DFT-PBEsol gives half-Heusler HfPtGe in F-43m (+2.4% uniaxial strain along [001]) (remark: without LO-TO splitting) an ω_max(Γ) of 184 cm⁻¹.

When unstrained InSb (F-43m) is measured, the highest zone-centre phonon is 184.8 cm⁻¹. PET-OMAD-S+D3(BJ) (machine-learned potential) predicts that InSb-I (+2% uniaxial deformation along [110]) (remark: without LO-TO splitting) has an ω_max(Γ) of 183 cm⁻¹.

rVV10 gives In2CdF4 in I4/mmm (biaxially strained by +2.4% in the (001) plane) (remark: without LO-TO splitting) an ω_max(Γ) of 341 cm⁻¹.

DFT (LDA) predicts that HgZn3Te4 in P-43m (remark: without LO-TO splitting) has an ω_max(Γ) of 186 cm⁻¹.

DFT (r2SCAN) gives NaLiZrSe3 in C2/m (biaxially strained by -1.6% in the (001) plane) (remark: without LO-TO splitting) an ω_max(Γ) of 286 cm⁻¹.

DFT (r2SCAN) predicts that TiZrSn2As2 in P4mm (remark: without LO-TO splitting) has an ω_max(Γ) of 234 cm⁻¹.

hybrid DFT (HSE06) predicts that BaPtZn2Ge in I4mm (remark: without LO-TO splitting) has an ω_max(Γ) of 185 cm⁻¹.

hybrid DFT (HSE06) gives Cd3ZnS2Se2 in R3m (remark: without LO-TO splitting) an ω_max(Γ) of 314 cm⁻¹.

hybrid DFT (HSE06) predicts that NiCo2SiGe in P-6m2 (remark: without LO-TO splitting) has an ω_max(Γ) of 469 cm⁻¹.

PET-OMAD-S (machine-learned potential) gives Ga3Al2BAs6 in P3m1 (-0.8% biaxial strain in the (0001) plane) (remark: without LO-TO splitting) an ω_max(Γ) of 619 cm⁻¹.

DFT (r2SCAN) gives CaSnF6 in Fm-3m (remark: without LO-TO splitting) an ω_max(Γ) of 630 cm⁻¹.

MACE-MPA-0 (machine-learned potential) gives TiSiC2 in P-4m2 (-1% uniaxial deformation along [001]) (remark: without LO-TO splitting) an ω_max(Γ) of 628 cm⁻¹.